Calculated properties

## anatase-type SnO2 in I41/amd, on the lattice of ZrO2
DFT (PBEsol) results
remark: doubtful
m_h* (harmonic average over directions): 5.089 m0

## Al₄PAs₃ in Cm, No. 8, biaxially strained by -2.25% in the (001) plane, cell otherwise fixed
GLLB-SC results
calculated band gap: 2.71 eV

## Sn₂RbAsBr₂ in P6̄m2, No. 187, [11̄00], [112̄0] shear strain component = +2.25%
LAK results
remark: doubtful: the cell may not be fully relaxed
strain energy: 0.574 meV per atom
shear stress: 0.238 GPa

## Ga2PBr in R3m
GW (G0W0@PBEsol) results
calculated band gap: 1.71 eV

## ThO2 in Fm-3m, +2% biaxial strain in the (001) plane
r2SCAN meta-GGA results
atomic volume: 15.1 Å³/atom
experiment: unstrained ThO2 (Fm-3m): volume 14.63 Å³/atom (diffraction)

## Li9Sn4 in P63/mmc, -0.8% biaxial strain in the (0001) plane
DFT (PBE) results
unit-cell parameter a: 4.707 Å
unit-cell parameter c: 25.64 Å
volumetric mass density: 3.627 g/cm3
mean NN distance: 2.802 Å
min. Sn–1NN distance: 2.689 Å
longest Sn–neighbour distance in the first coordination sphere: 3.321 Å

## Pb₂TlCsF₆ in R3, No. 146, -0.5% biaxial strain parallel to (0001)
SevenNet-0 (machine-learned potential) results
atomic volume: 22.5 Å³/atom

## Hg₂MnTe₃ in Cm, No. 8
DFT-LDA results
atomic volume: 31.1 Å³/atom

## PbAg₄SrO₄ in C2, No. 5
DFT (PBE) results
conduction-band effective mass: 0.74 m0

## B1 PbSe, +1% biaxial strain parallel to (001)
GW (G0W0@LDA) results
calculated band gap: 0.51 eV
experiment: unstrained PbSe (rocksalt, Fm-3m): band gap 0.26 eV (direct)

## TaBiSn₂O₆ in R3̄, No. 148
MACE-MPA-0 (machine-learned potential) results
lowest zone-center optical phonon frequency (negative if imaginary): -94.67 cm^-1

## willemite-II Si3N4 in I-43d, at 6 GPa
DFT (PBEsol) results
calculated minimum vertical band gap: 4.200 eV
experiment: Si3N4 (c (cubic), Fd-3m) at ambient pressure: band gap 4.8 eV